NbCo₄Al₅ intermetallic (space group P4/mmm, No. 123) / DFT (PBEsol) / volume: 12 Å³ per atom
HfSi (hafnium silicide) (space group Fm3̄m, No. 225) / hybrid DFT (HSE06) (remark: doubtful: it includes the strain energy of another functional's geometry) / energy of formation: -0.6 eV per atom [experimental value: HfSi (Pnma): formation enthalpy = -142.26 kJ/mol]
PdTe (palladium telluride) (space group R3m, No. 160) / DFT (r2SCAN) / lowest optical phonon at the zone centre (negative if imaginary): 79.77 cm⁻¹
GaAl₃N₄ (gallium aluminum nitride) (space group P4̄3m, No. 215), +0.75% biaxial strain in the (001) plane / DFT (r2SCAN) / volume: 11 Å³ per atom
Cs2Mn4Se3S (space group Amm2) / DFT (PBEsol) (remark: not the ground state) / lowest optical phonon at the zone centre (negative if imaginary): 60.06 cm⁻¹
In₅GaAl₂O₁₂ (indium gallium aluminum oxide) (space group P1, No. 1), +3% biaxial strain in the (100) plane, other dimensions held / hybrid DFT (HSE06) / computed smallest direct gap: 3.210 eV
Cu₂ZnI₄ (copper zinc iodide) (space group P4̄2m, No. 111) / OFR2 / computed band gap: 1.6 eV [experimental value: Cu2ZnI4 (I-42m): band gap = 3.1 eV (film, optical absorption)]
Ga₅AlPSb₅ (space group P3m1, No. 156) / DFT (LDA) (remark: doubtful: it includes the strain energy of another functional's geometry) / energy of formation: -0.1 eV per atom
orthorhombic perovskite LaGaO₃, -0.75% biaxial strain in the (001) plane / DFT (r2SCAN) / lattice constant a: 5.460 Å / lattice constant b: 7.724 Å / lattice constant c: 5.555 Å / density: 7.277 g/cm³ / mean distance to the nearest neighbour: 2.060 Å / shortest distance from Ga to its first shell of neighbours: 1.971 Å [experimental value: LaGaO3 (Pnma): a = 5.492 Å (295 K, diffraction, on the paper's own axes); unstrained LaGaO3 (perovskite, Pnma): density = 7.208 g/cm³ (from unit-cell volume)]
Co2Si (space group Fm-3m), +2% biaxial strain in the (001) plane, other dimensions held / OFR2 / net moment: 0.2 μB per atom
SrAsH (space group P21/m), +0.8% biaxial strain in the (010) plane / PET-OMAD-S (machine-learned potential) / lowest optical phonon at the zone centre (negative if imaginary): 56.51 cm⁻¹
TaRu₃Si₂ (tantalum ruthenium silicide) (space group P4/mmm, No. 123) / r2SCAN+D3(BJ)-ATM / density of states within about 0.4 eV of the Fermi level: 0.476 states/eV per atom
RbNaCaH₄ (rubidium sodium calcium hydride) (space group I4mm, No. 107) / OFR2 / volume: 18 Å³ per atom
Zn₃V₂O₈ (zinc vanadium oxide) (space group P1̄, No. 2), at 15 GPa / Hartree-Fock (remark: without LO-TO splitting) / top optical phonon: 1050 cm⁻¹
Mg₄ZnCdO₆ (magnesium zinc cadmium oxide) (space group C2/m, No. 12) / SevenNet-l3i5 (machine-learned potential) / volume: 10 Å³ per atom
fluorite CaF₂, +2.25% shear strain between [110] and [001] / AM05 / energy relative to the unstrained cell: 0.690 meV/atom / shear stress: 0.736 GPa
CdAlBiS (space group R3m) / DFT (r2SCAN) / density: 5.513 g/cm³ / mean distance to the nearest neighbour: 2.483 Å / lattice constant a: 4.360 Å / lattice constant c: 20.89 Å / mean distance from the Bi site to its 4 nearest neighbours: 2.733 Å
Cd₃BeS₃Te (space group R3m, No. 160) / PET-OMAD-S (machine-learned potential) / lowest optical phonon at the zone centre (negative if imaginary): 49.68 cm⁻¹
La₂TeH₄ (space group R3̄m, No. 166) / DFT (PBEsol) / elastic Debye temperature: 341.3 K
K2NaLiCu4Se4 (space group C2/m) / DFT (PBEsol) (remark: doubtful: the gap is so narrow that the bands may be inverted) / hole mass (harmonic mean over directions): 0.097 m_e
RbNaMgO2 (space group C2/c), at 10 GPa / DFT (PBEsol) / volume: 14 Å³ per atom
LiAg₃I₄ (lithium silver iodide) (space group I4̄2m, No. 121), +2% biaxial strain in the (001) plane / PBEsol+D3 / energy relative to the unstrained cell: 0.732 meV/atom / mean in-plane stress, positive in tension: 0.172 GPa
Al₂PAs (space group P3m1, No. 156), -1.2% biaxial strain in the (0001) plane / DFT (r2SCAN) (remark: without LO-TO splitting) / top optical phonon: 428 cm⁻¹
NiCu2 (space group I4/mmm), -2.4% uniaxial strain along [110] / PET-OMAD-S (machine-learned potential) (remark: without LO-TO splitting) / top optical phonon: 256 cm⁻¹